Q: What does r2SCAN meta-GGA give for BiV$_{3}$Sb in R$\bar{3}$m (+0.5% equibiaxial strain in (0001))?
A: The ε$_{⊥}$ (normal to the (0001) plane) is -0.345 %.

Q: What does MACE-MPA-0 (machine-learned potential) give for TiAl$_{2}$PbO$_{6}$ in I$\bar{4}$2m (pressure: 20 GPa)?
A: The atomic volume is 9.5 Å³/atom.

Task: estimate the GFN1-xTB (tight binding) result for 2H-WSe$_{2}$ ((0001) in-plane biaxial strain of +2%, no out-of-plane cell relaxation).
Answer: calculated electronic band gap 1.41 eV
Experiment gives unstrained WSe2 (P63/mmc) a band gap of 1.2 eV (indirect).

Q: What does PBE0 give for ordered AlAs$_{0.25}$Sb$_{0.75}$ in Cm (+1.5% equibiaxial strain in (010))?
A: The calculated E$_{g}$ (direct) is 1.970 eV.

Task: estimate the r2SCAN meta-GGA result for SnMoSe2S2 in P-6m2.
Answer: density of states at the Fermi energy 0.293 states/eV per atom

Q: What does PBE+U give for AlV$_{2}$O$_{5}$ in Cmcm?
A: The unit-cell parameter a is 3.780 Å, the unit-cell edge length b is 9.737 Å and the lattice parameter c is 9.595 Å.

Q: What does PBE+D3(BJ) give for Bi$_{6}$TeSe$_{5}$ in P3m1 ((0001) in-plane biaxial strain of -1.5%, no out-of-plane cell relaxation)?
A: The ΔE vs. the undeformed cell is 4.739 meV/atom and the mean in-plane stress σ$_{∥}$ (positive = tensile) is -1.738 GPa.

Task: estimate the DFT (PBE) result for Ba3Cd2As4 in C2/m.
Answer: theoretical density 5.616 g cm⁻³, average nearest-neighbor distance 2.927 Å, unit-cell parameter a 17.29 Å, unit-cell edge length b 4.650 Å, lattice parameter c 7.428 Å and β (conventional cell) 112.0 °
Measurements on it find a = 17.089, b = 4.608, c = 7.304 Å (single crystal, 296 K, single-crystal X-ray diffraction, on the paper's own axes).

Q: What does DFT (PBE) give for B2 ScRu in Pm-3m?
A: The atomic volume is 16.5 Å³/atom.
As measured, ScRu (Pm-3m) has a volume of 16.43 Å³/atom (diffraction).

Task: estimate the DFT (PBE) result for NbGaO$_{4}$ in Cmmm (+1% equibiaxial strain in (001)).
Answer: atomic volume 11.4 Å³/atom
Measurements on unstrained NbGaO4 (C2) find a volume of 12.59 Å³/atom (diffraction).

Task: estimate the PBE+D3(BJ) result for AlGa$_{2}$B$_{3}$Sb$_{6}$ in P3m1.
Answer: E$_{f}$ 0.30 eV/atom

Task: estimate the r2SCAN meta-GGA result for rock-salt CaSe in Fm$\bar{3}$m.
Answer: total (electronic + ionic) dielectric constant 11.0
Experiment gives CaSe (Fm-3m) a static permittivity of 7.8.

Q: What does DFT (PBE) give for high quartz (SiO$_{2}$) (uniaxially strained by +1.2% along [1$\bar{1}$00])?
A: The calculated E$_{g}$ (direct) is 5.735 eV.
In the lab, unstrained SiO2 (P42/mnm) shows an optical gap of 8.75 eV (single crystal, 290 K, optical absorption threshold).

Q: What does DFT (PBE) give for Ruddlesden-Popper TiSr$_{2}$O$_{4}$ in I4/mmm (remark: doubtful)?
A: The conduction-band effective mass is 0.63 m_0.

Q: What does MACE-MPA-0 (machine-learned potential) give for SnMoSi in P3$_{2}$12 (-2% equibiaxial strain in (0001)) (remark: without LO-TO splitting)?
A: The maximum zone-center phonon frequency (no LO-TO splitting) is 271 cm-1.

Task: estimate the DFT (PBEsol) result for Zn$_{2}$MnLa in P4/mmm (ferromagnetic (001) sheets with alternating magnetization).
Answer: atomic volume 18.4 Å³/atom

Task: estimate the DFT (PBEsol) result for Al$_{2}$AgCo$_{2}$ in R$\bar{3}$m (remark: doubtful).
Answer: net magnetization 0.48 μ_B/atom

Q: What does DFT-LDA give for Ta$_{2}$Hf$_{3}$S$_{6}$Se$_{4}$ in P3m1 ((0001) in-plane biaxial strain of +2.4%, no out-of-plane cell relaxation)?
A: The electronic density of states near the Fermi level (within about 0.4 eV) is 0.291 states/eV per atom.

Task: estimate the r2SCAN meta-GGA result for a sheet of Hf$_{2}$Te$_{2}$P.
Answer: E$_{f}$ -1.16 eV/atom

Q: What does DFT (PBEsol) give for NbScSr$_{2}$O$_{6}$ in P4/mmm (remark: doubtful)?
A: The conduction-band effective mass is 0.42 m_0.

Task: estimate the DFT (PBE) result for GeMo$_{3}$C$_{3}$Sn in P3m1 (pressure: 20 GPa).
Answer: (V − V$_{0}$)/V$_{0}$ -11.51 %

Task: estimate the PBE+U result for Mo$_{2}$CrRbO$_{8}$ in P$\bar{3}$.
Answer: E$_{f}$ -2.22 eV/atom

Q: What does WC give for ordered BaZr$_{0.5}$Hf$_{0.5}$O$_{3}$ in P4/mmm (remark: doubtful: it includes the strain energy of another functional's geometry)?
A: The E$_{f}$ is -3.53 eV/atom.

Q: What does MACE-MPA-0 (machine-learned potential) give for LuTiSeO6 in P312?
A: The single-crystal elastic constant C44 is 73.50 GPa.

Task: estimate the PET-MAD-S 1.6 (machine-learned potential) result for SnS$_{2}$ in Fd$\bar{3}$m (uniaxial ε_[110] = +2%, ε$_{⊥}$ = 0).
Answer: ΔE vs. the undeformed cell 2.484 meV/atom and uniaxial stress (tension positive) 1.673 GPa

Task: estimate the SevenNet-l3i5 (machine-learned potential) result for ordered CuBr$_{0.5}$I$_{0.5}$ in Pmc2$_{1}$ (remark: without LO-TO splitting).
Answer: maximum zone-center phonon frequency (no LO-TO splitting) 152 cm-1

Task: estimate the DFT (PBEsol) result for cubic NbKO$_{3}$ (under +2.25% shear between [001] and [110]).
Answer: average nearest-neighbor distance 2.152 Å, shortest K nearest-neighbour distance 2.794 Å and maximum distance from K to its first-shell neighbors 2.839 Å

Q: What does DFT (PBEsol) give for rock-salt TiN in Fm-3m?
A: The electronic density of states near the Fermi level (within about 0.2 eV) is 0.401 states/eV per atom, the ⟨v$_{F}$⟩ is 7.327 10⁵ m/s, the shear modulus (VRH average) is 199.4 GPa, the Hill-averaged Young's modulus is 489.9 GPa, the single-crystal elastic constant C11 is 640.1 GPa and the single-crystal elastic constant C12 is 131.1 GPa.
Experiment gives it a shear modulus of 176.2 GPa, a Young's modulus of 450 GPa (298 K), a C11 of 625 GPa (cubic) and a C12 of 171 GPa (cubic).

Task: estimate the SevenNet-l3i5 (machine-learned potential) result for ordered Ta$_{0.25}$Nb$_{0.75}$N in R$\bar{3}$m (pressure: 8 GPa).
Answer: atomic volume 10.7 Å³/atom

Task: estimate the GFN1-xTB (tight binding) result for ordered Si$_{0.5}$Ge$_{0.2}$Sn$_{0.3}$ in R3m (-1.5% equibiaxial strain in (0001)).
Answer: ΔE vs. the undeformed cell 3.875 meV/atom and mean in-plane stress σ$_{∥}$ (positive = tensile) -1.295 GPa

Task: estimate the PBE+D3(BJ) result for 4Hb-TaSe$_{2}$.
Answer: electronic density of states near the Fermi level (within about 0.4 eV) 0.535 states/eV per atom

Q: What does DFT (PBEsol) give for Al$_{2}$CoW in P4/mmm (remark: without LO-TO splitting)?
A: The maximum zone-center phonon frequency (no LO-TO splitting) is 376 cm-1.